DFT results

Compound; Symmetry; System; Functional; Mean atomic volume [Å³ per atom]; experiment
LiNbIrAl; P-42m, tetragonal; -; PET-MAD-S 1.6 (machine-learned potential); 14.7; -
C10F8; P21/c; at 1.5 GPa; HSE06+D3(BJ); 11.3; C10F8 (P21/c) at ambient pressure: volume 11.76 Å³/atom (100 K, diffraction)
Ta5Mo; Cmmm, orthorhombic; P = 16 GPa; SevenNet-0 (machine-learned potential); 16.7; -
MoSn2S6; P-31m, trigonal; -; r2SCAN+rVV10; 21.9; -
HgZn4SeTe4; Cm, monoclinic; P = 3 GPa; DFT (r2SCAN); 27.0; -
In3Ga2BSb6; P3m1, trigonal; under biaxial strain of -1% in the (11-20) plane; DFT (r2SCAN); 29.9; -
Ti3Mo2Al; P4/mmm, tetragonal; P = 12 GPa; DFT (r2SCAN); 14.9; -
W2Pd2AgAu; Imma, orthorhombic; P = 12 GPa; PET-OMat-S (machine-learned potential); 15.3; -
Ag4CuCl5; R3m, rhombohedral; under biaxial strain of +1.6% in the (0001) plane; hybrid DFT (HSE06); 26.2; -
IrGa4Al; I4/mcm, tetragonal; -; PET-MAD-S 1.6 (machine-learned potential); 16.5; -
In3GaAs2Sb2; Amm2, orthorhombic; under biaxial strain of +1% in the (010) plane; DFT (r2SCAN); 30.7; -
zinc-blende magnesium telluride; -; ε_[111] = -1.5%, uniaxial; hybrid DFT (HSE06); 33.5; unstrained MgTe (P63mc): volume 33.00 Å³/atom (diffraction)